At the r2SCAN+rVV10 level, ScSbTe (Pnma) shows an atomic volume of 25.2 Å^3/atom. According to HSE06, orthorhombic LaP₃O₉ (C222₁, no. 20) has a formation energy per atom of -2.66 eV per atom. According to r2SCAN, Ba2YCu2CoO7 (Pmmm) has a formation energy per atom of -2.15 eV per atom. At the derived from AMSET without the carriers' screening of phonons (r2SCAN's bands fitted to HSE06's, with spin-orbit coupling), and from the phonons' Boltzmann equation (r2SCAN) level, HP3-SiS₂ shows a maximum n-type thermoelectric figure of merit at 600 K (κ_L scaled from 300 K) of 0.11. According to r2SCAN+rVV10, the (31-1) surface of monoclinic Na₂MgSnTe₄ (C2, no. 5) has a surface energy γ of 0.40 J/m^2. Experiment gives CsAuTe (Pmma) a volume of 39.55 Å³/atom (diffraction). At the r2SCAN+rVV10 level, orthorhombic CsAuTe (Pmma, no. 51) shows an atomic volume of 38.9 Å^3/atom. According to r2SCAN, the (111) surface of monoclinic NbW₂Mo₈ (C2/m, no. 12) has a surface energy γ of 3.34 J/m^2. According to r2SCAN+rVV10, the (100) surface of olivine-type Mg₂SiSe₄ has an ionization potential of 6.30 eV. According to r2SCAN, orthorhombic Mn₃OF₅ (Cmmm, no. 65) has a net magnetization of 0.00 μB per atom. According to r2SCAN, monoclinic LiCu₃Ge (P2₁/m, no. 11) has a rigidity modulus of 43 GPa and an elastic modulus of 114 GPa. At the HSE06 level, monoclinic AgGa₃As₂Se₂ (C2, no. 5) shows a calculated minimum direct energy gap of 0.80 eV. At the r2SCAN level, the (211) surface of Be2SnGeP4 (I-4) (remark: may be polar) shows a surface energy γ of 1.16 J/m^2.